With HSE06, we obtain for a slab cut parallel to the (10-10) plane of Mn2AlO6 (approximately 8 Å thick, indexed in the ordered unit cell, with Fe on the outermost Mn sites) (remark: doubtful) an electron affinity χ of 6.65 eV.
As measured, ZrSe2 (P-3m1) has an electron affinity of 5.02 eV ((001) face, photoemission threshold minus known band gap). Calculations on a 2D sheet of zirconium diselenide (ZrSe2) (R-3m) (number of layers: 3) with TASK yield an electron affinity χ of 4.93 eV.
Calculations on CrAlF6 (11-20) (R-3) (film 7.4 angstroms in thickness) with r2SCAN+rVV10 yield an electron affinity χ of 6.28 eV.
With HISS, we obtain for Pb_Sn in a sheet of HfSnPtSe6 (1 out of 4) an electron affinity χ of 5.28 eV.
Calculations on neutral Vac_S in a sheet of Ga2TeS (supercell of 32 atoms) with N12 yield an electron affinity χ of 4.25 eV.
With r2SCAN-L, we obtain for a 2D sheet of InGaSeTe (remark: doubtful) an electron affinity χ of 4.69 eV.
With HSE12s+SOC, we obtain for CdZn2Se3 (10-10) (P31m) (film 6.1 angstroms in thickness) an electron affinity χ of 3.47 eV.
With rev-vdW-DF2, we obtain for the (11-20) surface of Cd5S2Se3 (R3m) (4.2 Å film) an electron affinity χ of 3.95 eV.
With HSE12+SOC, we obtain for a 2D sheet of HgPF6Br (P1) (1-layer slab) (remark: doubtful) an electron affinity χ of 7.09 eV.
Calculations on a 2D sheet of HfTiS2Se2 (C2/m) (1-layer slab) with r2SCAN+D3(BJ) yield an electron affinity χ of 5.51 eV.
Calculations on Sn3Ge2Si (100) (I-4m2) (hydrogen-terminated film, 6.5 Å thick) with LDA yield an electron affinity χ of 3.48 eV.
With r2SCAN+SOC, we obtain for RaWF6 (11-20) (R-3m) (film 3.8 angstroms in thickness) an electron affinity χ of 3.30 eV.